First-principles data

When neutral interstitial Cu (Cuᵢ) in B3 AlP (54-atom cell, P-rich growth conditions) is calculated with DFT (r2SCAN) (remark: doubtful), the E_f is 1.9 eV.
We ran PBE+D3(BJ) on ZnGe₂SiTe₂ (R3m, rhombohedral) and found that its lattice constant a is 4.057 angstrom, its lattice parameter c is 32.98 angstrom, its crystal density is 5.235 g/cm³, its mean NN distance is 2.498 angstrom and its average layer spacing d_avg is 10.99 angstrom.
When Pb₃HgSeTe₃(010) (Amm2, orthorhombic) (18.2 Å slab) is calculated with DFT-PBEsol, the ionization potential (IP) is 4.6 eV.
We ran HSE06@PBE on zinc-blende Si₀.₅Ge₀.₅(110) (F-43m, cubic) (d_slab = 7.8 Å, hydrogen termination) and found that its electron affinity (EA) is 3.0 eV.
When a nanosheet of ordered Hf₀.₂₅Zr₀.₇₅Se₂ (P-3m1, trigonal) (3-layer slab) is calculated with PBE0@PBE, the calculated lowest direct bandgap is 1.739 eV.
We ran DFT-PBE on GaAl2N3 (P3m1) and found that its lattice constant a is 3.157 angstrom and its lattice parameter c is 15.30 angstrom.
We ran WC on Se-site P (P_{Se}) (site 5 of 5) in ordered Cd₀.₂Zn₀.₈Se (Cm, monoclinic) (1 in every 15 substituted) (remark: doubtful: the moment doesn't fit the electron count, so bands are partly filled on this k-mesh) and found that its cell spin magnetic moment is 0.556 Bohr magnetons and its largest local magnetic moment (spin contribution) is 0.086 Bohr magnetons.
We ran DFT-PBE on a nanosheet of WO₂F₂ (Pmc2₁, orthorhombic) (2-layer slab) and found that its electron affinity (EA) is 6.8 eV.
When the neutral F self-interstitial (Fᵢ) in CsTlSnF₆ (P3m1, trigonal) (supercell size: 27 atoms) is calculated with DFT-PBE, the cell spin magnetic moment is 1 Bohr magnetons and the largest local magnetic moment (spin contribution) is 0.195 Bohr magnetons.
When CoNiSi₄(11-20) (R-3m, rhombohedral) (7.6 Å slab) is calculated with DFT (LDA), the vacuum work function is 5.1 eV.
When Zr₄SiN₃ (P2/m, monoclinic) is calculated with revTPSS, the density of electronic states g(E) within roughly 0.4 eV on either side of the Fermi level is 0.409 states/eV per atom.
We ran r2SCAN+D3(BJ) on Si-site Al (Al_{Si}) in SiH (P-3m1, trigonal) (1 in every 18 substituted) and found that its lattice constant a is 3.860 angstrom, its lattice parameter c is 5.007 angstrom, its average nearest-neighbor distance at the doped site is 1.586 angstrom and its change in cell volume per atom is 1.376 %.
We ran PET-OMat-S (machine-learned potential) on LiCrSSe(11-20) (R3m, rhombohedral) (5.4 Å slab) and found that its γ_surf is 0.8 J/m^2.
When Ge-site Sb (Sb_{Ge}) (site 6 of 7) in ordered Ge₀.₈₇₅Sn₀.₁₂₅ (P3m1, trigonal) (1 in every 28 substituted) is calculated with DFT (LDA), the calculated energy gap between occupied and unoccupied states is 0.000 eV.
When neutral Cu on the Al site (Cu_{Al}) in Cu₂ScAlO₄ (P2/m, monoclinic) (supercell size: 32 atoms) is calculated with DFT-PBEsol, the cell spin magnetic moment is 1.977 Bohr magnetons and the largest local magnetic moment (spin contribution) is 0.674 Bohr magnetons.
When a (110)-oriented film of ScN (~10 Å thick, outermost Sc replaced by Zr) is calculated with DFT-PBEsol, the density of electronic states g(E) within roughly 0.2 eV on either side of the Fermi level is 0.389 states/eV per atom.
We ran DFT (r2SCAN) on a neutral Ge vacancy (V_{Ge}) (next to 4 Si) in ordered Ge₀.₆Si₀.₄ (R-3m, rhombohedral) (30-atom cell, Ge-rich growth conditions) (remark: doubtful: it includes the strain energy of another functional's geometry) and found that its E_f is 4.0 eV.
We ran hybrid DFT (HSE06) on the (001) surface of diamond-cubic Ge (Fd-3m) (13.0 Å film, hydrogen-capped) and found that its calculated lowest direct bandgap is 1.406 eV.
We ran DFT-PBEsol on NbW (Cmmm, orthorhombic) and found that its density of electronic states g(E) within roughly 0.2 eV on either side of the Fermi level is 0.597 states/eV per atom and its mean Fermi velocity ⟨v_F⟩ is 7.687 10⁵ m/s.
In the lab, In0.5Ga0.5N (alloy, wurtzite, P63mc) shows a band gap of 1.75 eV (film, 295 K, optical absorption). When ordered In₀.₅Ga₀.₅N(010) (Pmc2₁, orthorhombic) (17.7 Å slab) is calculated with HSE06@PBE, the calculated band gap E_g is 1.3 eV.
When MoCo(101) (P4/mmm, tetragonal) (12.8 Å slab) is calculated with AM05, the calculated band gap E_g is 0.0 eV.
We ran PET-OMat-S (machine-learned potential) on Te-site P (P_{Te}) in Na₂Te (Pnma, orthorhombic) (1 in every 8 substituted) and found that its substitutional energy is 2.5 eV.
We ran PET-OMat-S+D3(BJ) (machine-learned potential) on a neutral Cd vacancy (V_{Cd}) in CdHgZnSe₃ (Imm2, orthorhombic) (30-atom supercell, elemental reference states) and found that its E_f is 2.7 eV.
We ran r2SCAN+D3(BJ)-ATM on a neutral Te vacancy (V_{Te}) in orthorhombic CuTe (32-atom cell, Te-rich growth conditions) (remark: doubtful: it includes the strain energy of another functional's geometry) and found that its E_f is 1.3 eV.